Crystal; Space group; System; Method; Remark; Result; measured
MnP-type zirconium monotelluride; -; at p = 2 GPa; HSE; -; density of states within about 0.2 eV of the Fermi level 0.311 states/eV per atom; -
As3BrCl14; I4/m; -; HSE; doubtful; hole mass (harmonic mean over directions) 5.992 m_e; -
Ag (metallic silver); -; (110) in-plane biaxial strain of +1.5%; WC; -; calculated band gap 0.00 eV; unstrained Ag (Fm-3m): band gap 0 eV (a metal, no gap)
Ag2MnGaSe4; Ama2; -; GGA-PBEsol; -; "density of states within about 0.4 eV of the Fermi level 0.391 states/eV per atom; spin polarisation near the Fermi level 42.70 %; largest spin moment on one atom 3.989 μB; energy relative to the I-4 order 26.05 meV/atom"; -
cyclododecasulfur (elemental sulfur); -; -; r2SCANh; -; calculated smallest direct gap 3.221 eV; -
AuCdS2Tl; P2/c; -; PET-MAD-S 1.6 (machine-learned potential); -; energy of formation -0.50 eV/atom; -
Fe2Al3; P-3m1; on the lattice of Fe2Ga3; GGA-PBEsol; -; "mean distance to the nearest neighbour 2.385 Å; mean distance from the Al site to its first shell of neighbours 2.650 Å"; -
CoGeLa; P4/nmm; ↑↓↑↓ spin stacking of (110) planes; GGA-PBEsol; -; "density of states within about 0.4 eV of the Fermi level 0.814 states/eV per atom; largest spin moment on one atom 0.416 μB; energy relative to the ferromagnetic start 10.84 meV per Co atom"; -
CClN; Pmmn; at 3 GPa; DFT-LDA; without LO-TO splitting; top optical phonon 2253 cm-1; CClN (Pmmn) at ambient pressure: highest zone-centre phonon 2210 cm⁻¹ (polycrystal, 78 K, Raman)
BeCl6GeKNa; R3; -; GGA-PBEsol; -; hole mass (harmonic mean over directions) 3.754 m_e; -
Zn2LaAuTe4; P2/m; at 1 GPa; r²SCAN; doubtful: the cell's symmetry or starting geometry may have kept it from a lower structure; "lattice constant a 7.105 Å; lattice constant b 4.345 Å; lattice constant c 7.391 Å; density 7.442 g/cm³; mean distance to the nearest neighbour 2.754 Å; shortest distance from Zn to its first shell of neighbours 2.611 Å"; -
U2OsC2; I4/mmm; +1.2% biaxial strain in the (001) plane; r²SCAN; doubtful; volume 15.3 Å³/atom; -